Compound  Space group  Functional  Remark  Top optical phonon [cm⁻¹]  measured
rhombohedral ordered In₀.₄Ga₀.₂Al₀.₄Sb  No. 160  DFT-PBE  without LO-TO splitting  306  -
hexagonal HfMoN₂  No. 187  DFT-PBEsol  without LO-TO splitting  551  -
rhombohedral Cs₄PBr  No. 166  DFT-PBE  without LO-TO splitting  169  -
InGaSb2  P3m1  PET-MAD-S 1.6+D3(BJ) (machine-learned potential)  without LO-TO splitting  209  -
ErTlSeTe  R3m  MACE-MPA-0 (machine-learned potential)  without LO-TO splitting  137  -
monoclinic NbMo₅  No. 10  DFT-PBE  without LO-TO splitting  258  -
SrCdSnH2  P3m1  PET-OMat-S (machine-learned potential)  without LO-TO splitting  1301  -
trigonal In₃P₂Sb  No. 156  DFT-PBEsol  without LO-TO splitting  308  In3P2Sb (alloy, F-43m): highest zone-centre phonon 295 cm⁻¹ (film, room-temperature Raman scattering)